* ordered In0.6Al0.2Ga0.2As (Cm), ε_[010] = -0.5%, uniaxial: PET-MAD-S 1.6 (machine-learned potential) energy relative to the unstrained cell 0.163 meV/atom, uniaxial stress, positive in tension -0.404 GPa
* ordered Mg0.25Zn0.75Te (Amm2), -0.75% (001) biaxial strain: DFT (PBEsol) calculated band gap 1.24 eV; vs observed: unstrained Mg0.25Zn0.75Te (alloy, F-43m): band gap 2.4 eV (UV-vis-NIR transmittance)
* ordered Zn0.5Cd0.5S0.5Se0.5 (Pm), ε_[010] = -1%, uniaxial: GLLB-SC hole mass (harmonic mean over directions) 0.337 m_e
* fluorite-type magnesium hydride: PET-OMat-S (machine-learned potential) volume 8.8 Å³/atom; vs observed: MgH2 (P42/mnm): volume 10.27 Å³/atom (diffraction)
* nickel(II) chloride, ultrathin sheet, strained -1.2% along both in-plane axes: PBE+U ionization energy 7.62 eV
* ordered Nb0.5Ta0.5VSi2 (Pmmm), under an applied pressure of 4 GPa: PET-OMAD-S (machine-learned potential) volume 13.8 Å³/atom
* ordered YSc0.5Al0.5N2 (R3m): MACE-MPA-0 (machine-learned potential) bulk modulus 185 GPa
* Y2HfTiO7 (Cm): DFT (PBE) lattice constant a 6.813 Å, lattice constant b 9.515 Å, lattice constant c 5.439 Å, density 4.948 g/cm³, mean distance to the nearest neighbour 1.955 Å
* Sc2NbVAl4Sb4 (C222): MACE-MPA-0 (machine-learned potential) volume 19.7 Å³/atom
* ordered CdSe0.8Te0.2 (I-4m2): PET-MAD-S 1.6 (machine-learned potential) bulk modulus 45 GPa
* PbSb2Te4 (R-3m), +3% (0001) biaxial strain: DFT-LDA energy relative to the unstrained cell 12.31 meV/atom, mean in-plane stress, positive in tension 2.030 GPa
* ordered MgS0.5Se0.5 (R-3m), +1.2% (11-20) biaxial strain: HSE06@PBE calculated band gap 2.80 eV
* GdPdIn4 (P21/m): PBE+U net moment 0.00 μB/atom
* LiAg7 (Fm-3m): r2SCAN meta-GGA volume 17.0 Å³/atom
* Sn2C3Si3 (Cm): PET-OMat-S (machine-learned potential) lowest optical phonon at the zone centre (negative if imaginary) 100.3 cm⁻¹
* SrPdZnGe2 (I-4m2), ε_[100] = +3%, uniaxial: DFT (PBE) lattice constant c 10.61 Å, density 6.485 g/cm³, mean distance to the nearest neighbour 2.730 Å, shortest distance from Zn to its first shell of neighbours 2.565 Å, longest distance from Zn to its first shell of neighbours 2.622 Å, mean transverse strain -0.664 %
* Mg2CeCu9 (P63/mmc), -1% (11-20) biaxial strain: DFT-LDA lattice constant a 4.876 Å, lattice constant c 15.58 Å, density 7.802 g/cm³, mean distance to the nearest neighbour 2.489 Å, shortest distance from Ce to its first shell of neighbours 2.808 Å, longest distance from Ce to its first shell of neighbours 3.404 Å; vs observed: unstrained Mg2CeCu9 (hexagonal, ordered CeNi3-derived, P63/mmc): a = 5.05, c = 16.29 Å (300 K, powder x-ray diffraction)
* ZnPbS2 (P4mm): optB88-vdW mean Fermi velocity 4.475 10⁵ m/s
* GeSiCSn (P3m1): PET-OMat-S (machine-learned potential) energy of formation 0.38 eV/atom
* FeNi2O4 (Fd-3m), -1.5% (001) biaxial strain: DFT (PBEsol) (remark: doubtful) volume 9.0 Å³/atom
* ordered Ga0.6Al0.4As0.8Sb0.2 (R3m), +0.8% (0001) biaxial strain: GFN1-xTB (tight binding) volume 24.2 Å³/atom
* CaCu5-type LaCo5 (P6/mmm), under an applied pressure of 3 GPa: DFT (PBEsol) volume 13.5 Å³/atom; vs observed: LaCo5 (P6/mmm) at ambient pressure: volume 14.96 Å³/atom (diffraction)
* ordered Zr0.5Ti0.5S2 (P4/nbm): DFT (PBE) (remark: doubtful: the gap is so narrow that the bands may be inverted) hole mass (harmonic mean over directions) 1.223 m_e
* MnWO4 (P2/c), no spin: PBE0 (remark: doubtful: it includes the strain energy of another functional's geometry) energy relative to the ferromagnetic start 4266 meV per Mn atom